First-principles data

crystal, symmetry, case, functional, remark, result, expt.
monoclinic CoTeBr, P2_1/m, -, DFT (LDA), doubtful: it includes the strain energy of another functional's geometry, formation enthalpy -0.39 eV atom⁻¹, -
SrNiPb3, I4mm, -, DFT-PBEsol, -, atomic volume 26.6 Å3/atom, -
monoclinic C6H11I3N2O, P2_1/c, -, DFT-PBEsol, -, atomic volume 14.1 Å3/atom, "volume 13.64 Å³/atom (150 K, diffraction)"
monoclinic BeZnSe2, Cm, "under uniaxial strain of +1.6% in the [010] direction, other dimensions fixed", DFT-PBEsol, -, electron band mass 0.16 m₀, -
rhombohedral Cd6S5Te, R3, -, evGW0@r²SCAN, -, theoretical lowest direct bandgap 2.017 eV, -
orthorhombic MgHf4TiNi6, Imm2, under biaxial strain of +1% in the (001) plane, CHGNet 0.3.0 (machine-learned potential), -, atomic volume 15.5 Å3/atom, -
cubic MgMnRh2, Fm-3m, with the lattice vectors of MgTaRh2, DFT-PBEsol, -, elastic tensor component C12 82.66 GPa; elastic tensor component C44 74.84 GPa; largest local magnetic moment (spin contribution) 3.531 μ_B; Poisson's ratio (Voigt–Reuss–Hill average) 0.286; longitudinal sound velocity v_l (polycrystalline) 4.640 km/s; v_t (polycrystal) 2.541 km/s, -
trigonal TiCo2IrSi5, P3m1, under biaxial strain of -0.5% in the (0001) plane, DFT-PBEsol, -, theoretical bandgap 0.00 eV, -
trigonal Ga5AlN3As3, P3m1, -, DFT (r2SCAN), -, density of electronic states g(E) within roughly 0.4 eV on either side of the Fermi level 0.094 states/eV per atom, -
tetragonal Ti2TaNbCo12, P4/mmm, +0.8% strain applied along the [100] axis, MS1, -, density of electronic states g(E) within roughly 0.4 eV on either side of the Fermi level 0.639 states/eV per atom, -
monoclinic Cs2Te5, C2/m, -, DFT-PBEsol, -, formation enthalpy -0.55 eV atom⁻¹, -
tetragonal Cs2TlCl5, I4mm, -1.5% strain applied along the [110] axis, DFT (r2SCAN), -, hole eff. mass (directional harmonic avg.) 2.316 m₀; E_strain 0.379 meV atom⁻¹; uniaxial stress σ (positive in tension) -0.164 GPa, -
tetragonal Tl2VSCl5, I4mm, under biaxial strain of +1% in the (001) plane, DFT-PBEsol, -, theoretical lowest direct bandgap 0.658 eV, -
monoclinic HfGeN2O, Cc, "-1.5% (001) biaxial strain, out-of-plane dimension fixed", ωB97X, -, theoretical lowest direct bandgap 9.405 eV, -
trigonal Tl2LiMnH6, P-3m1, P = 2 GPa, DFT-PBEsol, -, ρ_calc 7.405 g cm⁻³; mean nearest-neighbour (NN) spacing 1.852 angstrom; shortest Tl nearest-neighbour distance 2.521 angstrom; distance from Tl to its farthest first-shell neighbor 2.735 angstrom; relative change in volume ΔV/V_0 -7.769 %, -
tetragonal CaHf2Pt3, P4/mmm, -, N12, -, atomic volume 19.3 Å3/atom, -
C6N6O3, P21, +1.5% biaxial strain in the (001) plane, r²SCAN+D3(BJ), -, lattice parameter a 6.016 angstrom; cell parameter along the b axis 7.621 angstrom; c-axis length 8.953 angstrom; ρ_calc 1.725 g cm⁻³; mean nearest-neighbour (NN) spacing 1.257 angstrom; shortest O nearest-neighbour distance 1.191 angstrom, "C6N6O3 (P21): a = 6.093, b = 7.504, c = 9.297 Å (293 K, on the paper's own axes)"
monoclinic CaK2I4, C2/m, -, DFT (r2SCAN), -, G_H 7.26 GPa; Young's modulus (Voigt–Reuss–Hill average) 18.19 GPa; Poisson's ratio (Voigt–Reuss–Hill average) 0.253; longitudinal sound velocity v_l (polycrystalline) 2.508 km/s; v_t (polycrystal) 1.442 km/s, -
tetragonal RhPt2Cu4Ni, I4/mmm, "-1.5% (001) biaxial strain, out-of-plane dimension fixed", r²SCAN+SOC, -, theoretical bandgap 0.00 eV, -
orthorhombic Ca4TiSiO8, Cmmm, -, hybrid DFT (HSE06), -, formation enthalpy -3.14 eV atom⁻¹, -
BaLa2Nb2O9, I4/mmm, -, rMS-RPBEl, -, electron band mass 0.43 m₀, -
orthorhombic SrPbHf2O6, Pmma, "ordered, space group Pmma, 33% unlike pairs", DFT-PBEsol, -, median optical transition energy 6.905 eV; energy relative to the Imm2 ordering 0.113 meV atom⁻¹, -
La5Ag4Zn, P4/mmm, -, AM05, doubtful: it includes the strain energy of another functional's geometry, formation enthalpy -0.15 eV atom⁻¹, -
tetragonal ScPb2TaO6, P4/mmm, P = 4 GPa, DFT (r2SCAN), doubtful, hole eff. mass (directional harmonic avg.) 0.506 m₀, -
triclinic C10H14O4Pt, P-1, P = 2 GPa, rev-vdW-DF2, doubtful, hole eff. mass (directional harmonic avg.) 1.757 m₀, -
Y2PdZn, P4/mmm, -, DFT (r2SCAN), -, density of electronic states g(E) within roughly 0.2 eV on either side of the Fermi level 0.579 states/eV per atom; mean magnitude of the group velocity on the Fermi surface 4.942 10⁵ m/s; G_H 34.50 GPa; Young's modulus (Voigt–Reuss–Hill average) 90.13 GPa; elastic tensor component C11 126.2 GPa; elastic tensor component C12 59.65 GPa, -
tetragonal KCo2Se2, I4/mmm, -, MS-PBEl, doubtful: it relaxed to a cell whose proportions differ from the given one's by over 8%, net magnetization 0.93 μB/atom, -
scheelite-type BaWO4, I41/a, "+2% biaxial strain in the (100) plane, other dimensions held", DFT-PBEsol, -, theoretical lowest direct bandgap 4.679 eV, -
C22H18N4O6S2, P21/c, -, HSE06+D3, -, atomic volume 9.9 Å3/atom, "volume 9.99 Å³/atom (123 K, diffraction)"
rock-salt GeS, Fm-3m, -, r²SCAN+rVV10, -, atomic volume 19.3 Å3/atom, GeS (Pnma): volume 20.54 Å³/atom (diffraction)
CuCl2, -, "isolated sheet, +2.4% in-plane uniaxial strain perpendicular to the shortest lattice vector", r²SCAN+D4, -, net magnetization 0.33 μB/atom, -
monoclinic Al3Cu7, Cm, -, DFT-PBEsol, -, atomic volume 12.4 Å3/atom, -